Neutral Cd_Mg (site 2 of 2) in ordered Mg₀.₅Cd₀.₅S (#156) (calculated in a cell of 32 atoms) was studied in HSE06, where its computed maximum gap around the Fermi energy equals 2.849 eV and its computed HOMO-LUMO gap equals 2.849 eV.
KRh2As2 (I4/mmm) was studied in PET-OMat-S (machine-learned potential), where its cell volume per atom equals 22.2 A^3/atom.
Within HISS, Ag₃Zn₄Al₄ (#2) is found to have an average DOS within approximately ±0.4 eV of the Fermi level of 0.246 states/eV per atom.
Within LDA, a free-standing 2D crystal of Sb₂SeTe₂ (#12) (2L) is found to have an E_vac − E_CBM of 4.95 eV.
Within HISS+SOC, a thin (010)-oriented layer of Tl₂Se₅ (t ≈ 12 Å, outermost Se atoms replaced with Te) is found to have an ionization potential of 4.87 eV.
Within r2SCAN+D3(BJ), blossite (copper pyrovanadate) (remark: not the ground state) is found to have a cell volume per atom of 12.6 A^3/atom. Experiment gives it a volume of 12.67 Å³/atom (diffraction).
The (110) surface plane of Heusler Co₂MnGa (4.0-Å-thick slab) was studied in PBEsol, where its computed band gap equals 0.00 eV. In experiments on bulk Co2MnGa (L2_1 full Heusler, Fm-3m), the band gap is 0 eV (metallic, no gap).
Within HSE06, neutral Hᵢ in ordered Zr₂Ge₀.₅Si₀.₅ (#124) (calculated in a cell of 24 atoms) is found to have an average DOS within approximately ±0.4 eV of the Fermi level of 0.348 states/eV per atom.
In5AlP5As (Cm) was studied in HISS+SOC, where its computed maximum gap around the Fermi energy equals 1.845 eV and its computed HOMO-LUMO gap equals 1.845 eV.
Within AM05, TaCrMo₄ (#10) is found to have an average DOS within approximately ±0.4 eV of the Fermi level of 0.605 states/eV per atom.
Within GAM, the (10-10) surface of Sc3RuPt2 (P-3m1) (11.8 Å film) (remark: doubtful: it includes the strain energy of another functional's geometry) is found to have a specific surface energy of 1.66 J m-2.
Within HSE06, the (101) surface of ScMo2Al4 (I4/mmm) (16.5 Å film) is found to have a computed band gap of 0.00 eV.
Co5Cu7 (Cmmm) was studied in r2SCAN+rVV10, where its computed band gap equals 0.00 eV.
The (100) surface plane of YMnVSi₂ (#119) (5.7-Å-thick slab) was studied in PET-OMat-S (machine-learned potential), where its specific surface energy equals 1.88 J m-2.
BaPbAl₄O₈ (#6) was studied in r2SCAN, where its modulus of rigidity (Hill average) equals 43.17 GPa, its aggregate Young's modulus Y (VRH) equals 110.1 GPa, its mixing enthalpy with respect to Ama2 BaAl₂O₄ and Ama2 PbAl₂O₄ equals 3.064 meV/atom, its Poisson's ratio (Voigt–Reuss–Hill average) equals 0.275, its vL (polycrystal) equals 5.426 km/s and its vt (polycrystal) equals 3.023 km/s.
Within HSE06, the (100) surface of BeCdSe2 (Pmn21) (7.8 Å film) is found to have a computed smallest valence-to-conduction band gap at the same k-point of 3.118 eV.